Within r2SCAN, La2InN in Cmcm is found to have a bulk elastic modulus of 70 GPa.
The (102) surface of orthorhombic LaAu in Pnma was studied in r2SCAN, where its WF equals 2.91 eV.
Within r²SCAN+rVV10, the (001) surface of orthorhombic KCuSe2 in Pmmm is found to have a WF of 3.16 eV.
Within r2SCAN, tetragonal Y2FeAl4Ge2 in I4/mmm is found to have a ρ of 4.84 g cm⁻³, a formation energy with respect to competing phases of -19 meV/atom, a cohesion energy of 4.48 eV per atom and a density of states at the Fermi level of 0.36 per eV per atom.
The (001) surface of orthorhombic Mn8Ge in Fmmm was studied in r2SCAN, where its γ_surf equals 1.36 J/m2.
Within r2SCAN, hexagonal CoNi in P-6m2 is found to have an E_f of 0.01 eV per atom.
Within r²SCAN+U, tetragonal PbTiO4 in I4_1md is found to have a calculated smallest direct gap of 1.52 eV.
Within r²SCAN+rVV10, NaMn3S6 in P-3m1 is found to have a ρ of 3.52 g cm⁻³, a formation energy with respect to competing phases of 42 meV/atom, a cohesion energy of 3.90 eV per atom and a density of states at the Fermi level of 0.30 per eV per atom.
Within r²SCAN+U, Lu2NiRhO6 in P21/c is found to have a net magnetization of 0.10 μB/atom.
Within r²SCAN+U+rVV10, cubic Sc3VO6 in Ia-3 is found to have a net magnetization of 0.00 μB/atom.
orthorhombic PtVO4 in Cmmm (start: HSE06) was studied in spin-polarised G0W0@HSE06, where its energy of the lowest unoccupied d state relative to the CBM (G0W0 on HSE06) equals 0.00 eV.
The (112) surface of tetragonal Na4SnS4 (sodium orthothiostannate) in P-42_1c was studied in r2SCAN, where its γ_surf equals 0.38 J/m2.
Within r2SCAN, trigonal LiLaRh2As2 in P-3m1 is found to have a ρ of 7.82 g cm⁻³, a formation energy with respect to competing phases of 11 meV/atom, a cohesion energy of 4.71 eV per atom and a density of states at the Fermi level of 0.40 per eV per atom.
Within r²SCAN+rVV10, the (111) surface of monoclinic Bi3Se2S2 in C2/m (remark: perhaps lowered by a distortion) is found to have a γ_surf of 0.16 J/m2.
Rb2CrF5 in Pnma was studied in r²SCAN+rVV10, where its net magnetization equals 0.00 μB/atom.
Experimentally, Ca3Ru2O7 (Cmc21) has an ordered moment of 1.8 μB (for Ru, give or take 0.2, at 3.5 K, by neutron diffraction, on a single crystal). orthorhombic Ca3Ru2O7 (bilayer calcium ruthenate) in Cmc2_1 was studied in r2SCAN (remark: the magnetic order is undecided), where its site magnetic moment (max.) equals 1.13 μB, its magnetic polarization J equals 0.32 T, its magnitude of the spin polarization at the Fermi level equals 100 % and its E(lowest non-FM order) − E(FM) equals 0.0 meV per magnetic atom.
orthorhombic Sb(SH)S in Pnma was studied in r²SCAN+rVV10, where its G equals 11 GPa and its elastic modulus equals 28 GPa.
The (0001) surface of hexagonal TaOs3 in P6_3/mmc was studied in r2SCAN, where its WF equals 4.79 eV.
Cs2KMnF6 in I4/mmm was studied in the RPA on the spins' coupling (on r²SCAN+U's orbitals), where its RPA energy gain of ferromagnetic over antiparallel alignment equals 0.0 meV per magnetic atom.
Within r²SCAN+rVV10, tetragonal Ga2TeSe2 in I4_1md is found to have a net magnetization of 0.00 μB/atom.
The (111) surface of half-Heusler LiMgSb in F-43m was studied in r2SCAN (remark: perhaps lowered by a distortion), where its γ_surf equals 0.02 J/m2.
orthorhombic Co2N (dicobalt nitride) in Pnnm was studied in r2SCAN (remark: the crystal is unstable), where its energy released in the reaction with solid sulfur equals 1.31 eV per S atom.
Within r2SCAN, the (10-10) surface of hexagonal V2PdN in P6_3/mmc is found to have a γ_surf of 2.06 J/m2.
Within r2SCAN, orthorhombic MgRh2P in Pnma is found to have a ρ of 7.59 g cm⁻³, a formation energy with respect to competing phases of -3 meV/atom, a cohesion energy of 4.78 eV per atom and a density of states at the Fermi level of 0.37 per eV per atom.